Calculated properties

According to HSE06 hybrid DFT, an atomically thin sheet of cadmium chloride (CdCl<sub>2</sub>) (space group #166) (1 layer) has a calculated band gap of 5.4 eV. Measurements on bulk CdCl2 (R-3m) find a band gap of 6.4 eV (single crystal, near-normal-incidence reflectance).
According to GGA-PBE, MnP-type nickel monosilicide (001) (8.4 Å film) has a surface energy of 1.9 J/m².
At the r2SCAN meta-GGA level, a (010) slab of WMoSi<sub>4</sub> (about 8 Å thick ({001} on the underlying tetragonal axes), with As for the outermost Si) (remark: doubtful) shows a density of states within about 0.2 eV of the Fermi level of 0.756 states/eV per atom.
According to GGA-PBEsol, the (110) surface of Ge (space group Ia-3) (4.9 Å film, hydrogen-capped) has an electron affinity of 3.4 eV.
At the r2SCAN meta-GGA level, the (010) surface of TiPtSi (space group Pnma) (3.8 Å film) (remark: doubtful: it includes the strain energy of another functional's geometry) shows a surface energy of 2.2 J/m².
At the HSE06@PBE level, cubic lithium iodide (110) (8.5 Å film) shows an ionization potential of 6.6 eV. In experiments on LiI (Fm-3m), the ionisation energy is 7.3 eV (photoemission threshold).
According to PW91, V<sub>Y</sub><sup>0</sup> in M'-type yttrium tantalate (24-atom cell, from the pure elements) (remark: doubtful: it includes the strain energy of another functional's geometry) has a formation energy of 14.6 eV.
According to rev-vdW-DF2, Cs<sub>2</sub>YAgF<sub>6</sub> (110) (space group #225) (10.0 Å film) has an electron affinity of 3.6 eV.
According to DFT-LDA, S<sub>C</sub> in Mo<sub>3</sub>CP<sub>2</sub> (space group #155) (1 in 4) has a density of states within about 0.4 eV of the Fermi level of 0.442 states/eV per atom.
According to LAK, In<sub>2</sub>GaAlAs<sub>4</sub> (010) (space group #8) (8.4 Å film) has an electron affinity of 3.8 eV.
According to r2SCAN meta-GGA, Al<sub>Pb</sub><sup>0</sup> in PbAl<sub>2</sub>SnO<sub>6</sub> (space group #146) (40-atom cell) has a calculated widest gap near the Fermi level of 1.345 eV and a calculated gap between filled and empty levels of 0.000 eV.
At the PBE+D3(BJ) level, BeHg<sub>2</sub>Zn (001) (space group #4) (18.8 Å film) (remark: doubtful: it includes the strain energy of another functional's geometry) shows a surface energy of 0.9 J/m².